Q: What does HSE06+D3(BJ) give for C18H8N4O2 (space group C2/m) (at 2 GPa)?
A: The calculated band gap is 2.6 eV.

Task: estimate the SevenNet-l3i5 (machine-learned potential) result for CaZrO3 (space group No. 38).
Answer: energy of formation -3.1 eV per atom
As measured, CaZrO3 (Pnma) has a formation enthalpy of -1767 kJ/mol (298 K, Kubaschewski's thermochemical tables).

Task: estimate the LDA result for ZnSe (space group No. 194) (remark: doubtful: it includes the strain energy of another functional's geometry).
Answer: energy relative to the P63mc (form 1) structure 278.1 meV/atom

Q: What does HSEsol give for RuGe (space group P6/mmm)?
A: The calculated band gap is 0.0 eV.
Experiment gives RuGe (B20 cubic, P213) a band gap of 0.15 eV (ceramic, electrical resistivity).